Heusler Co2MnGa [Fm-3m], +1.5% uniaxial strain along [111] / r2SCAN / atomic volume: 11.5 Å^3/atom
Ti2C (dititanium carbide) [Fd-3m, cubic] / PET-OMAD-S (machine-learned potential) / atomic volume: 13.0 Å^3/atom
Zn3Si2GeP6 [C2] / r²SCAN+SOC / atomic volume: 19.2 Å^3/atom
Rb2CN2 [C2/m] / PBEsol / atomic volume: 20.1 Å^3/atom
hexagonal yttrium oxysulfide / vdW-DF-cx / atomic volume: 16.2 Å^3/atom
As4MgSn2Zn [I-4, tetragonal], (100) in-plane biaxial strain of +1% / HSE06 / atomic volume: 26.7 Å^3/atom
BiIn2P [I-42d, tetragonal] / r2SCAN / atomic volume: 31.4 Å^3/atom
Sn2Pb2S3Se [Cm] / SevenNet-l3i5 (machine-learned potential) / atomic volume: 26.9 Å^3/atom
CoIrMgZr [F-43m, cubic] / WC / atomic volume: 15.3 Å^3/atom
InB4P5 [R3m] / HSEsol / atomic volume: 13.6 Å^3/atom
Al6AsP5 [P3m1, trigonal], at a pressure of 1.5 GPa / GFN1-xTB (tight binding) / atomic volume: 21.0 Å^3/atom
CGaLi [F-43m, cubic] / SCAN / atomic volume: 10.3 Å^3/atom
Nb2TaTi [Pmmm, orthorhombic] / MS-PBEl / atomic volume: 17.6 Å^3/atom
CGe7 [P3m1] / PBEsol / atomic volume: 20.0 Å^3/atom
AlGa3Sr [I4mm, tetragonal] / r2SCAN / atomic volume: 21.3 Å^3/atom
cuprostibite (dicopper antimonide) / HSE06 / atomic volume: 16.5 Å^3/atom; vs experiment: volume 16.28 Å³/atom (diffraction)